DFT results

LiGaS2 (Pna21)
functional: HSE06@PBE
theoretical minimum direct band gap: 4.075 eV
experiment: band gap = 4.15 eV (orthorhombic Pna21, single crystal, optical absorption)

2H-CdI2 (P-3m1), sheet, 2 layers
functional: HSE06@PBE
theoretical minimum direct band gap: 3.410 eV
experiment: CdI2 (P63mc): smallest direct gap = 3.8 eV (at an unstated temperature, by optical reflectivity, on a single crystal)

Ga2SeS (R3m), sheet, 2 layers
functional: PBE+D3(BJ)
theoretical minimum direct band gap: 1.751 eV

w-boron nitride(11-20) surface (P63mc), 3.8 Å film
functional: HSE06@PBE
theoretical minimum direct band gap: 4.167 eV
experiment: BN (hexagonal layered, P63/mmc): smallest direct gap = 6.36 eV (film, 300 K, photocurrent excitation spectroscopy)

tin(II) oxide (SnO) (Pmn21), 2D form, 1 layer
functional: r2SCAN+rVV10
theoretical minimum direct band gap: 3.204 eV
experiment: bulk SnO (P4/nmm): smallest direct gap = 2.27 eV

Al2CS (P3m1)
functional: HSE06@PBE
theoretical minimum direct band gap: 3.253 eV

caesium iodide (CsI), (110)-oriented film, about 10 Å thick, with Rb for the outermost Cs
functional: PBEsol
theoretical minimum direct band gap: 3.049 eV

InN (F-43m), (110) surface, 10.6 Å film
functional: MS2
theoretical minimum direct band gap: 0.485 eV
experiment: bulk InN (zincblende, F-43m): band gap = 0.61 eV (direct)

ordered MgCl0.5Br1.5 (P2/m)
functional: HSE06@PBE
theoretical minimum direct band gap: 5.792 eV

InGa2Bi3(100) surface (I-4m2), 4.6 Å film
functional: PBE
theoretical minimum direct band gap: 0.504 eV

1T-stannic selenide, 2D form, 5 layers
functional: PBE+D3(BJ)
theoretical minimum direct band gap: 0.832 eV
experiment: bulk SnSe2 (P-3m1): smallest direct gap = 1.62 eV (optical measurement)

B1 lithium chloride(110) surface, 16.1 Å film
functional: HSE06@PBE
theoretical minimum direct band gap: 6.401 eV
experiment: bulk LiCl (Fm-3m): band gap = 9.4 eV

Sc2GaN3 (Cmc21)
functional: PBEsol
theoretical minimum direct band gap: 0.942 eV

In3P2Sb (Imm2)
functional: HSE06
theoretical minimum direct band gap: 0.485 eV

KCl, (110) film, about 9 Å thick, with Cs for the outermost K
functional: HSE06@PBE
theoretical minimum direct band gap: 5.085 eV

ordered Ge0.5Si0.5O2(001) surface (P21), 14.1 Å film
functional: HSE06@PBE
theoretical minimum direct band gap: 4.849 eV